Calculated properties

| Compound | Space group | Method | Remark | Result | experiment |
|---|---|---|---|---|---|
| Fe6GaGe | #123 | DFT (r2SCAN) | - | volume per atom 12.2 Å³/atom | - |
| TiRu2O7 | #20 | r2SCAN+rVV10 | - | mass per unit volume 5.77 g/cm^3; formation energy with respect to competing phases 10 meV/atom; cohesive energy 5.58 eV/atom | - |
| InZrN | P3m1 | DFT (r2SCAN) | - | volume per atom 16.7 Å³/atom | - |
| CrRuPt4 | Pmmm | DFT (PBEsol) | - | net magnetization 0.00 μB per atom | - |
| TaNiAs | #62 | DFT (r2SCAN) | - | volume per atom 14.0 Å³/atom | - |
| LaMnAlO4 | #107 | r2SCAN+U | - | mass per unit volume 5.75 g/cm^3; formation energy with respect to competing phases 165 meV/atom | - |
| CaLa3Mg5 | P-6m2 | DFT (r2SCAN) | - | mass per unit volume 3.50 g/cm^3; formation energy with respect to competing phases 41 meV/atom; cohesive energy 2.58 eV/atom; N(EF) 0.83 per eV per atom | - |
| hafnium silicate (HfSiO4) | #141 | PBE0 | - | volume per atom 10.8 Å³/atom | volume = 10.73 Å³/atom (diffraction) |
| BiPtRhIrO6 | #10 | a learned potential, at 300 K with vibrations, on a structure that the potential relaxed and DFT didn't | - | vibrationally corrected equilibrium volume at 300 K (machine learning interatomic potential) 11.92 Å³/atom | - |
| ScGaO2 | P21/m | DFT (r2SCAN) | - | formation energy per atom -2.60 eV/atom | - |
| MnFeRu2 | #25 | DFT (r2SCAN) | - | mass per unit volume 9.97 g/cm^3; formation energy with respect to competing phases 35 meV/atom; cohesive energy 5.15 eV/atom; N(EF) 0.68 per eV per atom | - |
| CuNiHfO4 | #13 | r2SCAN+U | - | mass per unit volume 8.01 g/cm^3; formation energy with respect to competing phases 67 meV/atom | - |
| NiSb3O6 | P2/c | r2SCAN+U+rVV10 | - | volume per atom 14.5 Å³/atom | - |
| LaNiInRuO6 | P-1 | r2SCAN+U | - | maximum local magnetic moment 1.64 μB; saturation magnetisation μ_0M_s 0.00 T; energy of the lowest non-ferromagnetic order relative to the ferromagnetic state -28 meV per magnetic atom | - |
| Mg3Nb6O11 | #164 | DFT (r2SCAN) | - | mass per unit volume 5.66 g/cm^3; formation energy with respect to competing phases -18 meV/atom; cohesive energy 6.43 eV/atom | - |
| VCrCo2Si2 | Pmn21 | DFT (r2SCAN) | - | G 115 GPa; elastic modulus (E) 278 GPa | - |
| GeS4 | #4 | r2SCAN+rVV10 | - | net magnetization 0.00 μB per atom | - |
| Ta3C | R-3m | DFT (r2SCAN) | - | formation energy per atom -0.43 eV/atom | - |
| Ga2GeTe4 | #11 | r2SCAN+rVV10 | - | formation energy per atom -0.27 eV/atom | - |
| BaRh2Ge2As4 | #7 | DFT (r2SCAN) | - | mass per unit volume 6.66 g/cm^3; formation energy with respect to competing phases 127 meV/atom; cohesive energy 4.10 eV/atom; N(EF) 0.17 per eV per atom | - |
| rhombohedral aluminum carbide | - | hybrid DFT (HSE06) | - | calculated Eg 2.15 eV | band gap = 2.0 eV (approximate value) |
| Mn2BO4 | #62 | r2SCANh | - | maximum local magnetic moment 4.22 μB; saturation magnetisation μ_0M_s 0.00 T; energy of the lowest non-ferromagnetic order relative to the ferromagnetic state -15 meV per magnetic atom | - |
| Pb2PoS | #164 | DFT (r2SCAN) | - | net magnetization 0.00 μB per atom | - |
| Ti4CoIr | F-43m | DFT (r2SCAN) | - | mass per unit volume 7.98 g/cm^3; formation energy with respect to competing phases 13 meV/atom; cohesive energy 5.63 eV/atom | - |
| KMn2AsTe | #107 | derived from the RPA on the spins' coupling (on r2SCAN+U's orbitals) | - | EFM − E_AFM for the lowest antiparallel configuration (RPA) 306 meV per magnetic atom | - |
| SrMg2In2N4 | #164 | DFT (r2SCAN) | - | net magnetization 0.00 μB per atom | - |
| Mo5Si2 | P1 | DFT (r2SCAN) | - | volume per atom 14.6 Å³/atom | - |
| perovskite neodymium chromite | - | r2SCANh | 4f levels left out | electronic band gap (r2SCANh hybrid meta-GGA) 3.87 eV; r²SCANh direct–fundamental gap difference 0.05 eV | optical gap = 3.1 eV (at room temperature, from a Tauc plot of absorption, on a polycrystal) |
| RbKAgO(NO3) | #75 | DFT (r2SCAN) | - | mass per unit volume 3.39 g/cm^3; formation energy with respect to competing phases 59 meV/atom; cohesive energy 3.49 eV/atom | - |
| AcCoNi4 | #187 | DFT (PBEsol) | - | G 57 GPa; elastic modulus (E) 152 GPa | - |
| Co2IrO4 | P-3m1 | r2SCAN+U | - | mass per unit volume 8.15 g/cm^3; formation energy with respect to competing phases 147 meV/atom; N(EF) 0.40 per eV per atom | - |
| InVMo2Se6 | P3m1 | DFT (r2SCAN) | - | net magnetization 0.00 μB per atom | - |